Calculated properties

PET-OMAD-S (machine-learned potential) run on NaBaHgSb (space group F-43m) (remark: without LO-TO splitting) finished: ω_max(Γ) = 124 cm^-1
r2SCAN meta-GGA run on CsYHgF6 (space group P312) (remark: without LO-TO splitting) finished: ω_max(Γ) = 446 cm^-1
rVV10 run on ZrNbSe4 (space group P2/m) (remark: without LO-TO splitting) finished: ω_max(Γ) = 262 cm^-1
HSE06 hybrid DFT run on Fe4HfSi3 (space group P4/mmm), (001)-plane biaxial strain: -1% (remark: without LO-TO splitting) finished: ω_max(Γ) = 472 cm^-1
HSE06 hybrid DFT run on GdVO4 (space group P2/c), on the lattice of GdTaO4 (remark: without LO-TO splitting) finished: ω_max(Γ) = 868 cm^-1 [experiment: unstrained GdVO4 (I41/a): highest zone-centre phonon 830 cm⁻¹ (Raman)]
PET-OMat-S (machine-learned potential) run on HfGeSi2O8 (space group Immm) (remark: without LO-TO splitting) finished: ω_max(Γ) = 891 cm^-1
SevenNet-l3i5 (machine-learned potential) run on MgTiCuZn (space group F-43m), (110)-plane biaxial strain: +2% (remark: without LO-TO splitting) finished: ω_max(Γ) = 268 cm^-1
SevenNet-l3i5 (machine-learned potential) run on tetragonal perovskite potassium niobate, -2% uniaxial strain parallel to [001] (remark: without LO-TO splitting) finished: ω_max(Γ) = 588 cm^-1 [experiment: unstrained KNbO3 (orthorhombic perovskite, Amm2): highest zone-centre phonon 602 cm⁻¹ (ceramic, 300 K, Raman scattering)]
r2SCAN meta-GGA run on rutile ruthenium dioxide, -2.25% (001) biaxial strain, out-of-plane dimension fixed (remark: without LO-TO splitting) finished: ω_max(Γ) = 785 cm^-1 [experiment: unstrained RuO2 (rutile, P42/mnm): highest zone-centre phonon 716 cm⁻¹ (single crystal, B2g, highest of Raman-active modes only, Raman scattering)]
r2SCAN meta-GGA run on Zn2SSe (space group Pmc21) (remark: without LO-TO splitting) finished: ω_max(Γ) = 311 cm^-1
r2SCAN meta-GGA run on Mo2Cr3Fe (space group R-3m), +3% uniaxial strain parallel to [11-20] (remark: without LO-TO splitting) finished: ω_max(Γ) = 367 cm^-1
PET-OMAD-S (machine-learned potential) run on Li2PdAl (space group F-43m) (remark: without LO-TO splitting) finished: ω_max(Γ) = 432 cm^-1
PET-MAD-S 1.6+D3(BJ) (machine-learned potential) run on CdSiN2 (space group I-42d), (001)-plane biaxial strain: -1.2% (remark: without LO-TO splitting) finished: ω_max(Γ) = 933 cm^-1
BEEF-vdW run on AlBAsSb (space group Pmm2) (remark: without LO-TO splitting) finished: ω_max(Γ) = 545 cm^-1
GGA-PBEsol run on NaAgS (space group Cmme) (remark: without LO-TO splitting) finished: ω_max(Γ) = 335 cm^-1
MACE-MPA-0 (machine-learned potential) run on Sc3Al2AgSe8 (space group R3m) (remark: without LO-TO splitting) finished: ω_max(Γ) = 302 cm^-1
GGA-PBEsol run on AlB3As4 (space group R3m), on the lattice of AlB3P4 (remark: without LO-TO splitting) finished: ω_max(Γ) = 782 cm^-1
PET-OMAD-S (machine-learned potential) run on barium phosphide (space group P-3m1) (remark: without LO-TO splitting) finished: ω_max(Γ) = 199 cm^-1
SevenNet-0 (machine-learned potential) run on Na5Al2 (space group R-3m) (remark: without LO-TO splitting) finished: ω_max(Γ) = 208 cm^-1
GGA-PBEsol run on Ruddlesden-Popper Sr3Fe2O6 (space group I4/mmm) (remark: not the ground state; without LO-TO splitting) finished: ω_max(Γ) = 561 cm^-1
GGA-PBEsol run on LiThNSe (space group R-3m), shear strain of +6.75% between the [11-20] and [1-100] directions (remark: without LO-TO splitting) finished: ω_max(Γ) = 558 cm^-1
GGA-PBEsol run on β-cristobalite silica (space group I-42d) (remark: without LO-TO splitting) finished: ω_max(Γ) = 1109 cm^-1 [experiment: SiO2 (rutile (stishovite), P42/mnm): highest zone-centre phonon 967 cm⁻¹ (Raman scattering)]
GGA-PBEsol run on SnGeS4 (space group I-4), (100)-plane biaxial strain: +1.5% (remark: without LO-TO splitting) finished: ω_max(Γ) = 382 cm^-1
GGA-PBEsol run on Tl2PdCl3Br (space group Amm2), -0.8% uniaxial strain along [001] (remark: without LO-TO splitting) finished: ω_max(Γ) = 328 cm^-1